How well do first-principles methods describe Ta7Te24I10 (P-1)?

Volume: measured: 32.85 Å³/atom (296 K, diffraction) | calculated: r2SCAN+rVV10 33.81 Å³/atom